First-principles data

La2Zr2O5Te2 (I4/mmm) by SevenNet-0 (machine-learned potential) → single-crystal elastic constant C44 22.75 GPa, polycrystalline Poisson's ratio ν (Hill average) 0.306, vL (polycrystal) 4.473 km s⁻¹, transverse elastic wave velocity in the polycrystal 2.364 km s⁻¹, θD^el 286.6 K
tetragonal Al₃CoIrRh (P4mm, no. 99) by PET-OMat-S (machine-learned potential) → single-crystal elastic constant C44 119.6 GPa, polycrystalline Poisson's ratio ν (Hill average) 0.267, vL (polycrystal) 6.048 km s⁻¹, transverse elastic wave velocity in the polycrystal 3.411 km s⁻¹, θD^el 480.9 K
tetragonal LaLuO₂Te (I4mm, no. 107) by HSE06 hybrid DFT → single-crystal elastic constant C44 5.34 GPa, polycrystalline Poisson's ratio ν (Hill average) 0.359
tetragonal AlZr₄ (I4/m, no. 87) by MACE-MPA-0 (machine-learned potential) → single-crystal elastic constant C44 72.11 GPa, polycrystalline Poisson's ratio ν (Hill average) 0.346, vL (polycrystal) 4.946 km s⁻¹, transverse elastic wave velocity in the polycrystal 2.401 km s⁻¹, θD^el 289.6 K
tetragonal Co₃Ga₄Mn (P4/mmm, no. 123) by r2SCAN meta-GGA (remark: doubtful) → single-crystal elastic constant C44 105.2 GPa, polycrystalline Poisson's ratio ν (Hill average) 0.304, vL (polycrystal) 5.174 km s⁻¹, transverse elastic wave velocity in the polycrystal 2.745 km s⁻¹, θD^el 396.9 K
hexagonal PbTe (P6₃/mmc, no. 194) by DFT (PBEsol) → single-crystal elastic constant C44 39.03 GPa, polycrystalline Poisson's ratio ν (Hill average) 0.298, vL (polycrystal) 2.907 km s⁻¹, transverse elastic wave velocity in the polycrystal 1.558 km s⁻¹, θD^el 160.4 K; vs measured: PbTe (Fm-3m): transverse speed of sound = 1610 m/s (300 K, ultrasonic pulse-echo), Debye temperature = 135.9 K (diffraction, average of cation and anion sublattice values from atomic displacements, laboratory powder XRD); PbTe (cubic, Fm-3m): Poisson's ratio = 0.27 (polycrystal, 293 K); PbTe (rock-salt, Fm-3m): longitudinal speed of sound = 2910 m/s (ultrasonic)
rhombohedral AlO₃Sb (R3m, no. 160) by DFT (PBEsol) → single-crystal elastic constant C44 39.25 GPa, polycrystalline Poisson's ratio ν (Hill average) 0.284, vL (polycrystal) 5.791 km s⁻¹, transverse elastic wave velocity in the polycrystal 3.180 km s⁻¹, θD^el 471.4 K
Ba3Au (R-3m) by PET-OMAD-S (machine-learned potential) → single-crystal elastic constant C44 3.81 GPa, polycrystalline Poisson's ratio ν (Hill average) 0.265, vL (polycrystal) 1.754 km s⁻¹, transverse elastic wave velocity in the polycrystal 0.992 km s⁻¹, θD^el 88.98 K
trigonal MoP₂V (P3̄m1, no. 164) by PET-MAD-S 1.6 (machine-learned potential) → single-crystal elastic constant C44 243.0 GPa, polycrystalline Poisson's ratio ν (Hill average) 0.190, vL (polycrystal) 8.083 km s⁻¹, transverse elastic wave velocity in the polycrystal 5.001 km s⁻¹, θD^el 684.0 K
Zr2Pt2AlBi (I-42d) by PET-MAD-S 1.6 (machine-learned potential) → single-crystal elastic constant C44 46.28 GPa, polycrystalline Poisson's ratio ν (Hill average) 0.340, vL (polycrystal) 4.301 km s⁻¹, transverse elastic wave velocity in the polycrystal 2.117 km s⁻¹, θD^el 254.6 K
Fr2HgF2Cl2 (I4/mmm) by PET-MAD-S 1.6 (machine-learned potential) → single-crystal elastic constant C44 20.44 GPa, polycrystalline Poisson's ratio ν (Hill average) 0.255
cubic O₃RuSr by HSE06 hybrid DFT → single-crystal elastic constant C44 79.80 GPa, largest local spin magnetic moment μ_spin 1.244 μB, polycrystalline Poisson's ratio ν (Hill average) 0.291, vL (polycrystal) 7.120 km s⁻¹, transverse elastic wave velocity in the polycrystal 3.864 km s⁻¹, θD^el 560.4 K; vs measured: O3RuSr (Pnma): ordered moment = 1.4 μB (for Ru, neutron powder diffraction), Poisson's ratio = 0.343 (polycrystal, 97% dense, ultrasonic pulse-echo), longitudinal speed of sound = 6.312 km/s (polycrystal, 295 K, experimental column of Table IV), transverse speed of sound = 3.08 km/s (at 97% of the theoretical density, at room temperature, by ultrasonic pulse-echo, on a sintered polycrystal), Debye temperature = 413 K (polycrystal, calorimetric, T^3 term of the low-temperature specific heat)
rhombohedral O₃SrTi (R3m, no. 160) by SevenNet-l3i5 (machine-learned potential) → single-crystal elastic constant C44 25.02 GPa, polycrystalline Poisson's ratio ν (Hill average) 0.345, vL (polycrystal) 5.970 km s⁻¹, transverse elastic wave velocity in the polycrystal 2.900 km s⁻¹, θD^el 419.5 K; vs measured: O3SrTi (Pm-3m): Poisson's ratio = 0.23, Debye temperature = 433 K (oxygen-deficient, n-type); O3SrTi (perovskite, Pm-3m): longitudinal speed of sound = 8.03 km/s (isotropic aggregate value); O3SrTi (perovskite, cubic, Pm-3m): transverse speed of sound = 4.778 km/s (298 K, Hill average of single-crystal constants, ultrasonic pulse)
tetragonal Ni₄PtSc₅ (P4/mmm, no. 123) by MACE-MPA-0 (machine-learned potential) → single-crystal elastic constant C44 42.42 GPa, polycrystalline Poisson's ratio ν (Hill average) 0.325, vL (polycrystal) 5.092 km s⁻¹, transverse elastic wave velocity in the polycrystal 2.590 km s⁻¹, θD^el 340.3 K
trigonal Br₆CrCs₂Li (P3̄m1, no. 164) by DFT (PBEsol) → single-crystal elastic constant C44 2.87 GPa, largest local spin magnetic moment μ_spin 2.740 μB, polycrystalline Poisson's ratio ν (Hill average) 0.284, vL (polycrystal) 2.192 km s⁻¹, transverse elastic wave velocity in the polycrystal 1.204 km s⁻¹, θD^el 127.9 K
Ba2SrFeO6 (I4/m) by r2SCAN meta-GGA (remark: doubtful: the cell is unstable against strain in DFT) → single-crystal elastic constant C44 28.36 GPa, polycrystalline Poisson's ratio ν (Hill average) 0.327, vL (polycrystal) 5.453 km s⁻¹, transverse elastic wave velocity in the polycrystal 2.762 km s⁻¹, θD^el 374.7 K
rhombohedral AgHg₃O₆Sb (R3̄c, no. 167) by DFT (PBEsol) → single-crystal elastic constant C44 20.07 GPa, polycrystalline Poisson's ratio ν (Hill average) 0.321, vL (polycrystal) 3.070 km s⁻¹, transverse elastic wave velocity in the polycrystal 1.577 km s⁻¹, θD^el 212.2 K
rhombohedral Ga₂PdSr (R3̄m, no. 166) by PET-MAD-S 1.6 (machine-learned potential) → single-crystal elastic constant C44 23.79 GPa, polycrystalline Poisson's ratio ν (Hill average) 0.340, vL (polycrystal) 3.820 km s⁻¹, transverse elastic wave velocity in the polycrystal 1.883 km s⁻¹, θD^el 223.0 K
AgBiF4 (P4/mmm) by r2SCAN meta-GGA → single-crystal elastic constant C44 16.95 GPa, polycrystalline Poisson's ratio ν (Hill average) 0.356, vL (polycrystal) 4.022 km s⁻¹, transverse elastic wave velocity in the polycrystal 1.904 km s⁻¹, θD^el 257.6 K
tetragonal CaMg₃Sr₂ (P4/mmm, no. 123) by MACE-MPA-0 (machine-learned potential) → single-crystal elastic constant C44 20.65 GPa, polycrystalline Poisson's ratio ν (Hill average) 0.228, vL (polycrystal) 4.137 km s⁻¹, transverse elastic wave velocity in the polycrystal 2.455 km s⁻¹, θD^el 248.1 K
tetragonal Ag₂Co₃Cu₂ (I4mm, no. 107) by EAM (force field) → single-crystal elastic constant C44 65.44 GPa, polycrystalline Poisson's ratio ν (Hill average) 0.357, vL (polycrystal) 4.523 km s⁻¹, transverse elastic wave velocity in the polycrystal 2.133 km s⁻¹, θD^el 301.3 K
tetragonal Ag₂SnY₂ (P4/mbm, no. 127) by PET-OMat-S (machine-learned potential) → single-crystal elastic constant C44 30.10 GPa, polycrystalline Poisson's ratio ν (Hill average) 0.333, vL (polycrystal) 3.796 km s⁻¹, transverse elastic wave velocity in the polycrystal 1.901 km s⁻¹, θD^el 219.8 K
rhombohedral Mg₃Rh₄Ti (R3̄m, no. 166) by PET-OMAD-S (machine-learned potential) → single-crystal elastic constant C44 65.44 GPa, polycrystalline Poisson's ratio ν (Hill average) 0.286, vL (polycrystal) 5.526 km s⁻¹, transverse elastic wave velocity in the polycrystal 3.024 km s⁻¹, θD^el 412.3 K
hexagonal Cu₅Ni₃Pt₂ (P6̄m2, no. 187) by SevenNet-0 (machine-learned potential) → single-crystal elastic constant C44 37.33 GPa, polycrystalline Poisson's ratio ν (Hill average) 0.386
tetragonal FeS₄V₄ (I4/m, no. 87) by MACE-MPA-0 (machine-learned potential) → single-crystal elastic constant C44 67.05 GPa, maximum zone-centre vibrational frequency of the computational cell 311.4 1/cm, energy of mixing ΔE_mix (reference states: V₅S₄ and Fe₅S₄, both in space group I4/m) -11.98 meV atom⁻¹, polycrystalline Poisson's ratio ν (Hill average) 0.336, vL (polycrystal) 6.044 km s⁻¹, transverse elastic wave velocity in the polycrystal 3.005 km s⁻¹
rhombohedral Al₄C₆HfZr₂ (R3̄m, no. 166) by PET-OMAD-S (machine-learned potential) → single-crystal elastic constant C44 130.3 GPa, polycrystalline Poisson's ratio ν (Hill average) 0.226, vL (polycrystal) 7.937 km s⁻¹, transverse elastic wave velocity in the polycrystal 4.722 km s⁻¹, θD^el 680.9 K
tetragonal InN₃Sc₂ (I4/mmm, no. 139) by r2SCAN meta-GGA → single-crystal elastic constant C44 150.0 GPa, polycrystalline Poisson's ratio ν (Hill average) 0.224, vL (polycrystal) 8.165 km s⁻¹, transverse elastic wave velocity in the polycrystal 4.872 km s⁻¹, θD^el 704.7 K
rhombohedral AuV₆ (R3̄, no. 148) by PET-OMAD-S (machine-learned potential) → single-crystal elastic constant C44 45.34 GPa, polycrystalline Poisson's ratio ν (Hill average) 0.385, vL (polycrystal) 5.208 km s⁻¹, transverse elastic wave velocity in the polycrystal 2.255 km s⁻¹, θD^el 318.7 K
Ta2W3 (P4/mmm) by PET-OMAD-S (machine-learned potential) → single-crystal elastic constant C44 75.97 GPa, polycrystalline Poisson's ratio ν (Hill average) 0.360, vL (polycrystal) 4.311 km s⁻¹, transverse elastic wave velocity in the polycrystal 2.015 km s⁻¹, θD^el 266.1 K; vs measured: Ta0.40W0.60 (alloy, A2 (bcc), Im-3m): Debye temperature = 317 K (calorimetric, low-temperature limit)
CdHgZn2Te4 (P-4m2) by optB88-vdW → single-crystal elastic constant C44 20.06 GPa
tetragonal AgAl₂CuTe₄ (I4̄2m, no. 121) by PET-OMat-S (machine-learned potential) → single-crystal elastic constant C44 22.86 GPa, polycrystalline Poisson's ratio ν (Hill average) 0.334, vL (polycrystal) 3.665 km s⁻¹, transverse elastic wave velocity in the polycrystal 1.830 km s⁻¹, θD^el 197.5 K
rhombohedral GaIn₆N₇ (R3̄, no. 148) by PET-MAD-S 1.6 (machine-learned potential) → single-crystal elastic constant C44 93.70 GPa, polycrystalline Poisson's ratio ν (Hill average) 0.264